DFT results

Task: estimate the r²SCAN+rVV10 result for α-nickel molybdate (C2/m, #12).
Answer: largest atomic spin magnetic moment 1.656 μB
Experimentally, it has an ordered moment of 1.45 μB (for Ni, 1.5 K, neutron powder diffraction).

Q: What does r²SCAN give for Mg₂Co₃CuO₈ (R3m, #160)?
A: The largest atomic spin magnetic moment is 0.569 μB.

Task: estimate the HSEsol result for a (111) film of MoO2 (about 8 Å thick).
Answer: largest atomic spin magnetic moment 1.429 μB

Task: estimate the HISS result for the neutral K(La) defect in KLaFe₂O₆ (P4/mmm, #123) (40-atom cell).
Answer: largest atomic spin magnetic moment 3.661 μB

Q: What does HSE give for a (110) film of Cs2NaTiCl6 (about 11 Å thick, with I for the outermost Cl)?
A: The largest atomic spin magnetic moment is 0.890 μB.

Task: estimate the optPBE-vdW result for a sheet of VSe₂ (vanadium diselenide) (remark: doubtful: the moment doesn't fit the electron count, so bands are partly filled on this k-mesh).
Answer: largest atomic spin magnetic moment 0.940 μB

Q: What does vdW-DF-cx give for Y₆IrO₁₂ (R3̄, #148)?
A: The largest atomic spin magnetic moment is 1.484 μB.

Q: What does GGA-PBEsol give for the VAlO₃(100) surface (P2₁/m, #11) (9.8 Å film) (remark: not the ground state)?
A: The largest atomic spin magnetic moment is 1.587 μB.

Q: What does r²SCAN give for the (100) surface of CoNi3 (Imm2) (3.7 Å film)?
A: The largest atomic spin magnetic moment is 2.195 μB.

Q: What does r²SCAN+rVV10 give for ScInMn2O6 (R3)?
A: The largest atomic spin magnetic moment is 4.016 μB.

Task: estimate the HSE06+D3(BJ) result for W₃VS₅Se₃ (P3m1, #156).
Answer: largest atomic spin magnetic moment 1.117 μB

Q: What does HSE give for the Mg₅VO₆(010) surface (C2/m, #12) (13.4 Å film)?
A: The largest atomic spin magnetic moment is 2.632 μB.

Task: estimate the r²SCAN result for TiAl₇O₁₂ (P1, #1).
Answer: largest atomic spin magnetic moment 0.882 μB

Task: estimate the WC result for TlNiGaF₆ (P312, #149).
Answer: largest atomic spin magnetic moment 1.693 μB

Q: What does HSE12s give for CaZrFe₄Si₄ (P4/mmm, #123) (remark: doubtful)?
A: The largest atomic spin magnetic moment is 2.844 μB.

Q: What does LDA give for RbCoBiCl₆ (P312, #149)?
A: The largest atomic spin magnetic moment is 2.423 μB.